Calculated properties

Mo2CrTlO8 in Pnma, No. 62 by r²SCAN+U (remark: the magnetic order is undecided) -> magnetic moment per atom 0.0 μ_B/atom
Cs2KMoCl6 in Fm-3m by r²SCAN+U+rVV10 -> calculated band gap 3.8 eV
AlMoO2(OH)2 in Fdd2 by r²SCAN -> ρ_calc 4.80 g cm⁻³, energy above the lowest-energy combination of other phases 124 meV per atom, crystal binding energy relative to isolated atoms 5.07 eV per atom
cubic cobalt diselenide by r²SCAN -> ρ_calc 7.07 g cm⁻³, energy above the lowest-energy combination of other phases 10 meV per atom, crystal binding energy relative to isolated atoms 3.59 eV per atom, total DOS at the Fermi energy 0.26 per eV per atom [experiment: density 7.1618 g/cm³ (300 K)]
Li10Si2As in P-6m2, No. 187 by PBE -> magnetic moment per atom 0.0 μ_B/atom
Ir4GdB4 in P42/n, No. 86 by PBE -> magnetic moment per atom 0.0 μ_B/atom
Li5GeP3 in C2/m, No. 12 by HSE06 -> calculated band gap 1.6 eV
SrV2O6 (strontium metavanadate) in Cc, No. 9 by r²SCAN -> mean atomic volume 13 Å3/atom [experiment: SrV2O6 (Pnma): volume 12.49 Å³/atom (diffraction)]
K2RuCl6 (dipotassium hexachlororuthenate) in I4/mmm, No. 139 by r²SCAN+rVV10 -> ΔHf -1.5 eV per atom
BaO (baria) in P-6m2, No. 187 by HSE06 -> calculated band gap 3.5 eV [experiment: BaO (Fm-3m): band gap 4.2 eV (single crystal)]
NiAs2O6 in P-31m by r²SCAN -> ΔHf -1.3 eV per atom
Ba4P2O in Cmce, No. 64 by HSE06 -> calculated lowest direct bandgap 1.62 eV
ε-FeSi in P213, no spin by r²SCAN+rVV10 -> ΔHf -0.3 eV per atom [experiment: FeSi (cubic, P213): formation enthalpy -80.4 kJ/mol, or -0.417 eV/atom]
CsBr2F in P4/mmm, No. 123 by HSE06 -> calculated band gap 3.1 eV
CrAl2Se4 in I4/m, No. 87 by r²SCAN -> mean atomic volume 25 Å3/atom
SnTl2S3 in Cmcm, No. 63 by r²SCAN -> ρ_calc 6.10 g cm⁻³, energy above the lowest-energy combination of other phases 11 meV per atom, crystal binding energy relative to isolated atoms 3.22 eV per atom [experiment: SnTl2S3 (monoclinic, C2/m): density 6.3 g/cm³ (calculated from lattice parameters, X-ray density)]
Rb2ZnI4 (rubidium tetraiodozincate) in P21/m, No. 11 by r²SCAN+rVV10 -> ΔHf -1.3 eV per atom
BiTaO4 (bismuth orthotantalate) in P21, No. 4 by r²SCAN -> mean atomic volume 12 Å3/atom [experiment: BiTaO4 (Pnna): volume 13.72 Å³/atom (diffraction)]
NbOBr2 in C2 by r²SCAN+rVV10 -> calculated lowest direct bandgap 1.24 eV
4H-germanium in P63/mmc, No. 194 by HSE06 -> calculated band gap 0.6 eV
RuFeNa2O4 in P2/m, No. 10 by r²SCAN+U -> mean atomic volume 11 Å3/atom
Cu2Na7Cl11 in P-1, No. 2 by r²SCAN -> mean atomic volume 24 Å3/atom
ST12 elemental silicon by PBE -> ΔHf 0.2 eV per atom
Sr2Bi2Sn3I10 in R3m by r²SCAN+rVV10 -> calculated band gap 0.3 eV
HfCdLi2S4 in Pmn21, No. 31 by r²SCAN -> ρ_calc 3.90 g cm⁻³, crystal binding energy relative to isolated atoms 4.20 eV per atom
Na3NbO8 in I-42m, No. 121 by HSE06 -> calculated band gap 4.6 eV
Rb2WO4 in P-3m1 by PBE -> magnetic moment per atom 0.0 μ_B/atom
CrMnRbCl6 in R3, No. 146 by PBE -> calculated band gap 0.9 eV
Au2Ba3O6 in Pmmm, No. 47 by r²SCAN+rVV10 -> mean atomic volume 18 Å3/atom
Mg3SbAs in Pnma, No. 62 by r²SCAN+rVV10 -> ρ_calc 3.66 g cm⁻³, energy above the lowest-energy combination of other phases 51 meV per atom, crystal binding energy relative to isolated atoms 2.85 eV per atom
V2CrAlO6 in R3, No. 146 by r²SCAN+U -> ρ_calc 4.78 g cm⁻³
MoFe3O6 in P21, No. 4 by r²SCAN+U -> ΔHf -1.7 eV per atom